Simulation summary

Task: estimate the r2SCAN meta-GGA result for Be2Sc2Al4O11 (C2/c).
Answer: volume 9.2 Å³ per atom

Task: estimate the r2SCAN meta-GGA result for KTh₂Te₃ (P-3m1, No. 164).
Answer: volume 35.2 Å³ per atom

Task: estimate the r2SCAN+rVV10 result for NaCl-type BaTe.
Answer: volume 43.2 Å³ per atom
Experimentally, it has a volume of 42.62 Å³/atom (diffraction).

Q: What does r2SCAN+U give for K₃MoO₅ (C2/c, No. 15)?
A: The volume is 18.1 Å³ per atom.

Q: What does HSE06 hybrid DFT give for NdOCl (P4/nmm, No. 129)?
A: The volume is 18.6 Å³ per atom.
Experiment gives it a volume of 18.25 Å³/atom (diffraction).

Task: estimate the r2SCAN+rVV10 result for ordered Cd₀.₂₅Zn₀.₇₅GaSbTe (Pm, No. 6).
Answer: volume 29.0 Å³ per atom

Q: What does r2SCAN meta-GGA give for YSc₂TlN (P4/mmm, No. 123)?
A: The volume is 19.2 Å³ per atom.

Task: estimate the r2SCAN meta-GGA result for Cu₂PdAuO₄ (Pnnm, No. 58).
Answer: volume 12.2 Å³ per atom

Task: estimate the r2SCAN+U result for Ti₂VP₃O₁₄ (R-3, No. 148).
Answer: volume 13.8 Å³ per atom

Task: estimate the r2SCAN meta-GGA result for KTa₃Si₆N₁₂ (P-62m, No. 189).
Answer: volume 12.3 Å³ per atom

Q: What does r2SCAN meta-GGA give for K₆TaNb₅O₁₈ (Pm, No. 6)?
A: The volume is 13.0 Å³ per atom.

Q: What does r2SCAN meta-GGA give for Sc₁₀Ge₆N (P-31m, No. 162)?
A: The volume is 18.8 Å³ per atom.

Task: estimate the HSE06+D3 result for BaSrCuScO₃Se (P4/nmm, No. 129).
Answer: volume 16.2 Å³ per atom

Task: estimate the r2SCAN meta-GGA result for ZnAlPS (Pna2₁, No. 33).
Answer: volume 20.1 Å³ per atom

Task: estimate the r2SCAN meta-GGA result for SnGe2O6 (P42/mnm).
Answer: volume 10.2 Å³ per atom

Q: What does r2SCAN meta-GGA give for Ca₂PaN₃ (C2/c, No. 15)?
A: The volume is 15.2 Å³ per atom.